DFT results

[r2SCAN] yttrium scandium aluminum nitride (Y2Sc5AlN8) (P4/mmm): bulk modulus K = 200 GPa
[MACE-MPA-0 (machine-learned potential)] KCuO (P4/mmm): cell volume per atom = 20.6 A^3/atom [experiment: KCuO (I-4m2): volume = 19.82 Å³/atom (diffraction)]
[PBE0@PBE] hafnium tin oxide (HfSnO4) (Cmmm), ε_[010] = +1%, uniaxial: calculated minimum direct band gap = 4.887 eV
[PBEsol] ZnSnSeTe (Pm), -3% biaxial (001) strain at constant perpendicular cell length: energy relative to the unstrained structure = 12.92 meV atom⁻¹, mean in-plane stress σ_∥ (positive = tensile) = -2.252 GPa
[GFN1-xTB (tight binding)] 3R-molybdenum(IV) sulfide, [0001], [11-20] shear strain component = +0.75% (remark: doubtful: it relaxed to a cell whose proportions differ from the given one's by over 8%; without LO-TO splitting): top zone-centre optical mode = 403 cm⁻¹ [experiment: unstrained MoS2 (P63/mmc): highest zone-centre phonon = 470 cm⁻¹ (300 K, infrared reflectivity)]
[Stillinger-Weber (force field)] Hg4S2SeTe (P3m1), ordered P3m1 structure with 30% unlike-atom pairs: relative energy vs. the P3m1 ordering with 40% heteroatomic pairs = -0.067 meV atom⁻¹
[r2SCAN] cobalt gold nickel silicide (CoAuNi2Si4) (Pm) (remark: doubtful: it includes the strain energy of another functional's geometry): formation energy per atom = -0.28 eV/atom
[MACE-MPA-0+D3(BJ) (machine-learned potential)] ScN (scandium mononitride) (P63mc), using the InN cell parameters: isotropic shear modulus μ (Hill approximation) = 38.95 GPa, isotropic Young's modulus in the Voigt–Reuss–Hill (VRH) scheme = 98.95 GPa, elastic stiffness c11 = 141.0 GPa, elastic stiffness c12 = 57.26 GPa, elastic stiffness c13 = 47.93 GPa, elastic stiffness c33 = 83.65 GPa